ScSeBr [Cmcm]
functional: HSE06+D3
formation enthalpy: -1.93 eV/atom

Ta2ReRu [Fm-3m]
functional: phonons alone in PBEsol, at 300 K
electron mean free path λ (300 K): 4.3 nm

Nd3Gd(BO3)4 [Pm]
functional: r2SCAN
orientationally averaged coefficient of linear thermal expansion α_L at 300 K from fully quasiharmonic r²SCAN calculations: 14.4 ppm/°C
absolute ratio of negative- to positive-Grüneisen mode contributions to thermal expansion at 300 K, calculated with r²SCAN: 0.0 %

LiAgSn2Te3 [R3m]
functional: PBE
net magnetic moment μ: 0.00 μB per atom

CaCN2 [R-3m]
functional: r2SCAN+rVV10
formation enthalpy: -1.06 eV/atom
experiment: formation enthalpy -0.921 eV/atom (298 K)

Li3Pt3H4 [Pmmm]
functional: PBEsol
formation enthalpy: -0.47 eV/atom

CaGaGe [P6_3/mmc]
functional: r2SCAN
V/N: 22.1 Å^3/atom
experiment: volume 22.31 Å³/atom (diffraction)

YCuAs2 [P4/nmm]
functional: r2SCAN
ρ_calc: 6.70 g cm⁻³
energy relative to the most stable decomposition products: -22 meV atom⁻¹
cohesive energy: 4.37 eV/atom
electronic density of states at the Fermi level N(E_F): 0.21 per eV per atom